DFT results

Crystal	Space group	Case	Functional	Remark	Cell volume per atom [Å³ per atom]	experiment
Ga3AlN3As	Pm, #6	-	HSE06	-	13.5	-
HgCd4SeTe4	R3m, #160	+0.75% (0001) biaxial strain	r2SCAN	-	34.3	-
half-Heusler HfRhBi	-	-	MS2	-	21.3	-
BaMn2P2	P-3m1, #164	-	r2SCAN	doubtful: it relaxed to a cell whose proportions differ from the given one's by over 8%	23.8	BaMn2P2 (I4/mmm): volume 21.29 Å³/atom (diffraction)
AuInTe2	I-42d	-	LAK	-	35.3	-
Ba2RuZnN	P4/mmm	-	LDA	-	23.5	-
Si2SnGe	Cc, #9	-	GFN1-xTB (tight binding)	-	24.6	-
Li2Bi2O2SSe	P4mm, #99	-	r2SCAN+rVV10	-	16.9	-